Calculated properties

Q: What does SCAN give for TiVO₃ (space group R3c, No. 161)?
A: The net magnetic moment μ is 0.00 μB/atom.

Q: What does DFT (PBE) give for ordered MnHg₀.₅Cd₀.₅ (space group Fm3̄m, No. 225)?
A: The net magnetic moment μ is 0.00 μB/atom.

Q: What does DFT (PBE) give for Nb₃VO₈ (space group Cmmm, No. 65)?
A: The net magnetic moment μ is 0.28 μB/atom.

Q: What does DFT (PBE) give for Mn₂ZnAl (space group P4/mmm, No. 123) (+0.8% uniaxial strain along [001])?
A: The net magnetic moment μ is 1.27 μB/atom.

Q: What does DFT (r2SCAN) give for CoPtNi (space group I4mm, No. 107)?
A: The net magnetic moment μ is 1.02 μB/atom.

Q: What does SCAN give for Fe₂Co₃Ni₃ (space group P4mm, No. 99)?
A: The net magnetic moment μ is 1.65 μB/atom.

Q: What does DFT (PBE) give for CrSb₂ (chromium diantimonide) (space group Fdd2, No. 43) (+3% biaxial strain in the (010) plane)?
A: The net magnetic moment μ is 0.00 μB/atom.
Experimentally, unstrained CrSb2 (I4/mcm) has a saturation moment per atom of 0.4 μB (saturation moment).

Task: estimate the DFT (PBEsol) result for Fe₂SiP (space group Pmc2₁, No. 26) (spins ferromagnetic).
Answer: net magnetic moment μ 0.23 μB/atom